Formula, Symmetry, System, observed, Theory, Remark, Result
Hf₂TiGe₂, P4/mbm, "(100) face, thickness t = 10.3 Å", -, LDA, doubtful: it includes the strain energy of another functional's geometry, surface energy 2.68 J/m²
KErTe₂, R3̄m, -, volume = 34.06 Å³/atom (diffraction), PET-OMat-S (machine-learned potential), -, volume 35.6 Å³ per atom
HfZrPtTe₆, P3m1, "neutral point defect V_Te (site 2 of 6), relative to the pure elements, supercell of 36 atoms", -, HSE06+D3(BJ), doubtful: it includes the strain energy of another functional's geometry, formation energy 3.95 eV
Sc4Zr3TiCo8, Pm-3m, -, -, PBEsol, -, bulk modulus 145 GPa
Sn₆B₃O₉Br₂Cl, R3, -, -, HSE06, -, mean electron effective mass 0.82 electron masses
BaCu₂GeS₄, P3₁21, "point defect O_S (site 1 of 2), 1 of 36 replaced", -, r2SCAN, doubtful: the result may have an error that comes from the set-up or the analysis, mean distance from the doped site to its 3 nearest neighbours 2.300 Å
LaTaO4, Cmc21, "Co substituting for Ta, 1 in 4", -, r2SCAN, -, calculated gap between filled and empty levels 0.842 eV
TiTaIr₂Co₄, P4mm, "point defect Fe_Ir, 1 of 8 replaced", -, r2SCAN, "doubtful: the cells may be in different spin or electronic states, so their differences needn't come from the stated change", mean distance from the doped site to its 12 nearest neighbours 2.666 Å
Mg₃CdO₄, Cmmm, "point defect S_O (next to 1 Cd and 5 Mg), 1 of 16 replaced", -, SCAN, doubtful: it includes the strain energy of another functional's geometry, substitution energy 3.95 eV
Mg₃ZnIn, C2/m, -, -, SCAN+rVV10, doubtful, density of states within about 0.2 eV of the Fermi level 0.317 states/eV per atom
NiTi₂O₅, Cmcm, "(001) face, thickness t = 14.8 Å", -, HISS, -, largest spin moment on one atom 1.759 μB
ScRuFe₂C, P4/mmm, "neutral point defect Ru_Fe, calculated in a cell of 30 atoms", -, r2SCAN, -, mean outward shift of the defect site's first shell of neighbours 0.087 Å; largest shift of a host atom 0.087 Å
YFe₂Ge₂, I4/mmm, "(100) face, thickness t = 5.9 Å", -, PBEsol, -, mean distance to the nearest neighbour 2.411 Å; distance between the film's outermost nuclei 4.369 Å; shortest distance between two atoms 2.229 Å
WRuO4, Cmmm, "neutral O vacancy (next to 2 Ru and 1 W), 24-atom cell", -, PBEsol, -, density of states within about 0.4 eV of the Fermi level 0.482 states/eV per atom
CaScCu₂Ge₂, P3̄m1, "(112̄0) face, thickness t = 6.3 Å", -, PBEsol, -, work function 4.04 eV
Hf6PdGa2, P-62m, "neutral Ga vacancy, 27-atom cell", -, r2SCAN+SOC, -, density of states within about 0.4 eV of the Fermi level 0.864 states/eV per atom